DFT (r2SCAN) predicts that In$_{2}$GaAl$_{2}$Sb$_{5}$ (space group Cm, #8) (-4.5% isotropic strain within the (001) plane) has a maximum first-shell bond length around aluminum of 2.652 Å and a relative change in the (001) interplanar spacing of 3.773 %.

PBE0 predicts that CuI (space group P4/nmm) has a computed minimum direct band gap of 3.473 eV. In the lab, CuI (F-43m) shows a band gap of 3.12 eV.